Within SCAN, cubic CsCdCl3 in Pm-3m, No. 221 is found to have a calculated energy gap of 2.40 eV. Experiment gives CsCdCl3 (P63/mmc) an optical gap of 4.75 eV (optical absorption). Within r2SCAN, C1 Lu3 Mg1 in Pm-3m, No. 221 (on the lattice of MgY3C) is found to have a ⟨dNN⟩ of 2.704 angstrom and an average distance from the Lu site to its 2 nearest neighbors of 2.497 angstrom.